SiS2-type BeI2 by PET-MAD-S 1.6+D3(BJ) (machine-learned potential) => volume 33.7 Å³ per atom [observed: volume 34.29 Å³/atom (diffraction)]
Rb2NaIrO6 in Fm-3m by SevenNet-0 (machine-learned potential) => volume 15.8 Å³ per atom
HfNiZn2 in F-43m by LDA => volume 13.7 Å³ per atom
Cs2CdSnCl6 in Fm-3m by r²SCAN => volume 31.7 Å³ per atom
W2RuNi in Pmm2, +2% uniaxial deformation along [001] by HSE06 => volume 14.0 Å³ per atom
Fe2Co3Ge in P-3m1, -2% uniaxial deformation along [0001] by r²SCAN+rVV10 => volume 11.3 Å³ per atom
BiInSe3 in R3m by r²SCAN+rVV10 => volume 27.3 Å³ per atom
LaAuGa6 in P4/mmm, at 10 GPa by r²SCAN => volume 17.9 Å³ per atom
Ti4ZnInO2 in P-6m2, +2.4% isotropic strain within the (10-10) plane by HSE06 => volume 13.9 Å³ per atom
ordered InSe0.5S2.5 in P1 by HSE06+D3(BJ) => volume 24.5 Å³ per atom
BaAl2SiSn in P3m1 by N12 => volume 25.6 Å³ per atom
ordered GaP0.5As0.5 in Pmn2_1 by MS-B86bl => volume 21.9 Å³ per atom
CuGe2Bi3 in Imm2 by PBEsol => volume 30.4 Å³ per atom
B3NP2 in Imm2, -1.5% uniaxial deformation along [010] by r²SCAN => volume 9.5 Å³ per atom
In2Se in P-3m1 by TM => volume 25.7 Å³ per atom
NaIn3P2Te2 in P-4m2, -3% biaxial strain in the (001) plane by r²SCAN+rVV10 => volume 30.0 Å³ per atom
Ca2MgTeS2 in C2/c by r²SCAN => volume 24.5 Å³ per atom
hcp Ru in P63/mmc, -2% uniaxial strain along [1-100] by AM05 => volume 13.0 Å³ per atom [observed: unstrained Ru (P63/mmc): volume 13.57 Å³/atom (diffraction)]
AlN in R3m by PET-OMat-S+D3(BJ) (machine-learned potential) => volume 10.4 Å³ per atom [observed: AlN (P63mc): volume 10.43 Å³/atom (diffraction)]
ScHfMo4 in F-43m by optB88-vdW => volume 18.0 Å³ per atom
Cs2MgH4 in I4/mmm by PET-MAD-S 1.6+D3(BJ) (machine-learned potential) => volume 18.7 Å³ per atom [observed: Cs2MgH4 (Pnma): volume 23.59 Å³/atom (diffraction)]
Ge2Sb2O in Cmc2_1 by HSE06 => volume 26.2 Å³ per atom
Hf2ZrS3Se3 in P3m1, under an applied pressure of 2 GPa by rVV10 => volume 23.2 Å³ per atom
Rb2TeO3 in P321 by r²SCAN => volume 23.0 Å³ per atom [observed: Rb2TeO3 (C2/m): volume 22.73 Å³/atom (diffraction)]
InAlSb2 in R3m, -0.75% biaxial strain in the (0001) plane by r²SCAN => volume 31.9 Å³ per atom
SnPbHgO2Cl2 in Cm by MACE-MPA-0 (machine-learned potential) => volume 22.8 Å³ per atom
V3Te in Pm-3m by r²SCAN => volume 15.0 Å³ per atom
C in Fd-3m, -1% uniaxial strain along [110] by r²SCAN => volume 5.6 Å³ per atom [observed: unstrained C (Fd-3m): volume 5.67 Å³/atom (diffraction)]
CsNbI6 in R-3m by HSE06 => volume 51.4 Å³ per atom
GaBNAs in Pmc2_1 by PBEsol => volume 12.6 Å³ per atom
ordered CuZn0.5Cd0.5VO4 in C2/m, +3% isotropic strain within the (001) plane by PBEsol => volume 11.9 Å³ per atom
GeCO2Cl in C2/m by SevenNet-0 (machine-learned potential) => volume 20.7 Å³ per atom